Computed values

Within HSE06+D3, cinnabar cadmium telluride in P3221, No. 154 is found to have a ΔE_f of -0.41 eV atom⁻¹. Experiment gives CdTe (F-43m) a formation enthalpy of -92.5 kJ/mol (single crystal, 298 K).
Within DFT-HSE06, Al2Te2Se in Cc, No. 9 is found to have a theoretical direct band gap of 2.95 eV and a theoretical band gap including spin-orbit coupling of 2.53 eV.
Within DFT-r2SCAN, the orthorhombic Gd2TiO5 (210) surface (against: GaAs) is found to have an IE (semilocal DFT) of 6.41 eV and an electron affinity χ from a semilocal functional of 2.58 eV.
Within DFT-r2SCAN, Y9Co8Ga7 in Pm, No. 6 is found to have a ΔE_f of -0.37 eV atom⁻¹.
Within DFT-r2SCAN, AgHf8C4S8 in P-3m1, No. 164 is found to have a theoretical electronic band gap of 0.00 eV.
LiCd2Al5Te10 in C2 was studied in r2SCAN+rVV10, where its mean atomic volume equals 31.5 Å^3/atom.
C15 ZrFe2 in Fd-3m was studied in DFT-r2SCAN, where its ΔE_f equals -0.20 eV atom⁻¹. As measured, it has a formation enthalpy of -75 kJ/mol (298.15 K, value recommended from a review of earlier thermodynamic measurements).
zircon-type scandium phosphate (ion: H, by: interstitial, directions: 3) was studied in a learned potential (on structures that it relaxed and DFT didn't), where its MLFF-predicted migration energy E_m for 3D diffusion of H_i equals 0.64 eV.
Within DFT-r2SCAN, Rb2Y2Ti3O10 in P21/c is found to have a K_0 of 94 GPa.
Within DFT-r2SCAN, Mn5Fe5Si6 in Amm2, No. 38 is found to have a maximum atomic magnetic moment μ_max of 3.23 μB, a net magnetization of 1.48 T, a magnitude of the spin polarization at the Fermi level of 45 % and an energy gain of the FM state over the most stable alternative spin configuration of 20 meV per magnetic atom.
Within HSEsol, Pb12Ti11TcO35F in Fmm2, No. 42 is found to have a ΔE_f of -2.36 eV atom⁻¹.
Ga7Se10 in C2, No. 5 was studied in r2SCAN+rVV10, where its mean atomic volume equals 26.2 Å^3/atom.
Within DD-r2SCANH with spin-orbit coupling, Mg2HgZnSe4 in I-42m is found to have a theoretical electronic band gap of 2.45 eV.
Within r2SCAN+rVV10, the (10-1) surface of Cs2LaNdSe4 in P2/m is found to have a γ_surf of 0.42 J m⁻².
zinc orthovanadate (Zn3V2O8) in P4332, No. 212 was studied in DFT-r2SCAN, where its depth of the hole polaron level equals 0.45 eV and its E_ST(h⁺) equals 0.08 eV.
Within DFT-r2SCAN, Ba3NTe in Cmcm is found to have a K_0 of 20 GPa.
Within DFT-r2SCAN, HoHfPt6 in P4/mmm, No. 123 is found to have a ΔE_f of -1.16 eV atom⁻¹.
Within DFT-r2SCAN, LiCoP in P4/nmm, No. 129 is found to have a calculated density of 4.10 g cm⁻³, an energy above the convex hull of competing phases of 18 meV/atom, a cohesive energy per atom of 3.88 eV atom⁻¹ and an electronic DOS g(E_F) of 0.39 per eV per atom.
CaPbS2 in Fd-3m, No. 227 was studied in derived from a search for surface states (r2SCAN+rVV10), where its surface band gap as a percentage of the bulk gap at the semi-local level equals 100 %.
Within DFT-r2SCAN, the (012) surface of Cu2SeS in Pna21 is found to have a γ_surf of 0.47 J m⁻².
TiSn2O6 in Pbcn, No. 60 was studied in DFT-r2SCAN, where its ΔE_f equals -2.33 eV atom⁻¹.
Within DFT-r2SCAN, RbNaAl2Si2 in Pmma is found to have a K_0 of 22 GPa.
Within r2SCAN+U+rVV10, Cu2HgO4 in I41/a, No. 88 is found to have a shear modulus of elasticity of 44 GPa and a Young's modulus of elasticity of 121 GPa.
Within r2SCAN+rVV10, Hg30Be8SnTcSe40 in P1, No. 1 is found to have a ΔE_f of -0.33 eV atom⁻¹.
Within r2SCAN+rVV10, K5Pa4Ir12Si12 in Cmmm, No. 65 is found to have a ΔE_f of -0.77 eV atom⁻¹.
CaRh in Pm-3m, No. 221 was studied in DFT-r2SCAN, where its calculated density equals 6.10 g cm⁻³, its energy above the convex hull of competing phases equals 130 meV/atom, its cohesive energy per atom equals 4.02 eV atom⁻¹ and its electronic DOS g(E_F) equals 0.53 per eV per atom.
InMo2O4 in P-1, No. 2 was studied in a learned potential, on slabs that it relaxed and DFT didn't, where its mean surface energy γ of the equilibrium morphology (slabs relaxed by ML force field, not by DFT) equals 0.44 J m⁻², its percentage area of the dominant form in the equilibrium habit, from slabs optimised with a machine-learned interatomic potential and not DFT equals 72 %, its Wulff shape flatness (MLIP-relaxed slabs, no DFT relaxation) equals 5.69, its elongation of the Wulff construction from slabs optimized with a machine learning interatomic potential but not with DFT equals 1.18 and its sphericity of the equilibrium crystal shape from slabs relaxed with a machine-learning potential rather than DFT equals 0.57.
Within a calculation of effective masses (r2SCAN on HSE06's structure, without spin-orbit coupling), lithium metathioborate (LiBS2) in I-42d, No. 122 is found to have an energy of the lowest opposite-spin conduction state above the conduction band minimum of 0.00 eV, an energy separation to the next conduction band at the CBM of 2.58 eV, a minimum energy spacing between the highest and second-highest valence bands near the band edge of 0.63 eV, a hole effective mass in the lightest direction of 0.43 m0, a highest hole effective mass in any crystal direction of 0.64 m0 and a splitting between the spin-up and spin-down valence band maxima of 0.00 eV.
Pt10As3Te17 in Pm, No. 6 (no spin) was studied in DFT-r2SCAN, where its ΔE_f equals -0.40 eV atom⁻¹.
Ni4Zn2AlGe in P4/mmm, No. 123 was studied in DFT-r2SCAN, where its net magnetization equals 0.00 μB/atom.
Within DFT-r2SCAN, Ba3In3SnB4N4 in P3m1 is found to have a calculated density of 4.79 g cm⁻³, a cohesive energy per atom of 5.01 eV atom⁻¹ and an electronic DOS g(E_F) of 0.25 per eV per atom.
PdTi2AsTe2 in R-3m, No. 166 was studied in DFT-r2SCAN, where its ΔE_f equals -0.71 eV atom⁻¹.